First-principles data

Crystal, Space group, Case, Method, Result, experimental value
VNiSi, Pnma, -1% biaxial strain in the (010) plane, rMS-RPBEl, "near-Fermi-level density of states (DOS, window half-width ≈ 0.4 eV) 0.741 states/eV per atom", -
Co, "Fm-3m, No. 225", spin-parallel state, hybrid DFT (HSE06), "near-Fermi-level density of states (DOS, window half-width ≈ 0.4 eV) 0.406 states/eV per atom; spin polarisation in the vicinity of the Fermi level -57.07 %; largest local spin magnetic moment μ_spin 1.867 Bohr magnetons", "Co (cubic close-packed (fcc), nanocrystalline, Fm-3m): ordered moment 1.8 μB (film, 21.6 nm, for Co, 300 K, SQUID magnetometry)"